Calculated properties

ordered Ta<sub>0.5</sub>Nb<sub>0.5</sub>P [Imm2] was studied in SevenNet-l3i5 (machine-learned potential), where its bulk modulus equals 203 GPa. Within GFN1-xTB (tight binding), 2H-Si<sub>0.5</sub>Ge<sub>0.5</sub> is found to have a bulk modulus of 76 GPa. Within GGA-PBEsol, rock-salt ScC [Fm-3m] is found to have a bulk modulus of 164 GPa. RuIrO<sub>3</sub> [R3c] was studied in PET-OMat-S (machine-learned potential) (remark: doubtful: it relaxed to a cell whose proportions differ from the given one's by over 8%), where its bulk modulus equals 232 GPa. fcc lutetium was studied in PET-MAD-S 1.6 (machine-learned potential), where its bulk modulus equals 44 GPa. In the lab, Lu (hcp, P63/mmc) shows a bulk modulus of 47.6 GPa. Co<sub>2</sub>CuAl<sub>2</sub> [R-3m] was studied in PET-OMat-S (machine-learned potential), where its bulk modulus equals 131 GPa. Within PET-OMAD-S (machine-learned potential), ZrNbC<sub>2</sub> [P4/mmm] is found to have a bulk modulus of 248 GPa. Within SevenNet-l3i5 (machine-learned potential), MnMo<sub>2</sub>CoGe<sub>2</sub> [P3m1] is found to have a bulk modulus of 176 GPa. ordered In<sub>0.5</sub>Ga<sub>0.5</sub>N [P3m1] was studied in GGA-PBEsol, where its bulk modulus equals 153 GPa. Within PBE+D3(BJ), copper [Fm-3m] is found to have a bulk modulus of 163 GPa. As measured, it has a bulk modulus of 137.8 GPa. Within AM05, ordered HgS<sub>0.5</sub>Se<sub>0.5</sub> [P-4m2] is found to have a bulk modulus of 52 GPa. Within MACE-MPA-0 (machine-learned potential), ordered W<sub>0.5</sub>Mo<sub>0.5</sub>N [P-3m1] is found to have a bulk modulus of 451 GPa. Within SevenNet-0+D3(BJ) (machine-learned potential), BiSb<sub>3</sub>SeTe<sub>5</sub> [Cm] is found to have a bulk modulus of 43 GPa. Within PET-OMat-S (machine-learned potential), PtCuOSe [R3m] is found to have a bulk modulus of 118 GPa. ZrSiC<sub>2</sub> [P6<sub>3</sub>mc] was studied in SevenNet-0 (machine-learned potential), where its bulk modulus equals 183 GPa. In4Se3S [P3m1] was studied in PET-OMat-S+D3(BJ) (machine-learned potential), where its bulk modulus equals 27 GPa. Within PET-MAD-S 1.6 (machine-learned potential), ordered Cd<sub>0.25</sub>Zn<sub>0.75</sub>S [P-43m] is found to have a bulk modulus of 70 GPa. 2H-germanium was studied in GGA-PBE, where its bulk modulus equals 48 GPa. Experimentally, Ge (diamond, Fd-3m) has a bulk modulus of 77.8 GPa (single crystal, from stiffness constants). Within PET-MAD-S 1.6 (machine-learned potential), Cu<sub>2</sub>NF [P-4m2] is found to have a bulk modulus of 112 GPa. PdCo3 [R-3m] was studied in PET-OMat-S (machine-learned potential), where its bulk modulus equals 185 GPa. Within SevenNet-l3i5 (machine-learned potential), rock-salt magnesia is found to have a bulk modulus of 134 GPa. Experimentally, it has a bulk modulus of 160 GPa (periclase, single crystal, 298 K, adiabatic). Within PET-OMat-S+D3(BJ) (machine-learned potential), MoSSe [P-3m1] is found to have a bulk modulus of 56 GPa. simple cubic silicon was studied in DFT-LDA, where its bulk modulus equals 109 GPa. Measurements on Si (diamond, Fd-3m) find a bulk modulus of 97.9 GPa (isothermal). K<sub>3</sub>Ca<sub>2</sub>SbO<sub>6</sub> [Fddd] was studied in MACE-MPA-0+D3(BJ) (machine-learned potential), where its bulk modulus equals 78 GPa. Within MACE-MPA-0 (machine-learned potential), LuBiAl<sub>2</sub>O<sub>6</sub> [P4/mmm] is found to have a bulk modulus of 190 GPa. Within MACE-MPA-0 (machine-learned potential), Pd<sub>3</sub>As<sub>2</sub>Se<sub>2</sub> [C2/m] is found to have a bulk modulus of 44 GPa. Within GGA-PBE, ferroelectric orthorhombic hafnium dioxide is found to have a bulk modulus of 197 GPa. Experiment gives HfO2 (PbCl2 type, Pnma) a bulk modulus of 340 GPa. ordered Cd<sub>0.8</sub>Hg<sub>0.2</sub>Se [R3m] was studied in Stillinger-Weber (force field), where its bulk modulus equals 53 GPa. 1T-tungsten diselenide [P-3m1] was studied in GFN1-xTB (tight binding), where its bulk modulus equals 62 GPa. Experiment gives WSe2 (P63/mmc) a bulk modulus of 72 GPa. ordered Mg<sub>0.25</sub>Cd<sub>0.5</sub>Zn<sub>0.25</sub>S [Cm] was studied in PET-OMat-S (machine-learned potential), where its bulk modulus equals 56 GPa. Within MACE-MPA-0+D3(BJ) (machine-learned potential), NbAs [I41md] is found to have a bulk modulus of 237 GPa. Experimentally, it has a bulk modulus of 180 GPa (tetragonal, high-pressure XRD). Within r²SCAN, AuZnGa [F-43m] is found to have a bulk modulus of 97 GPa.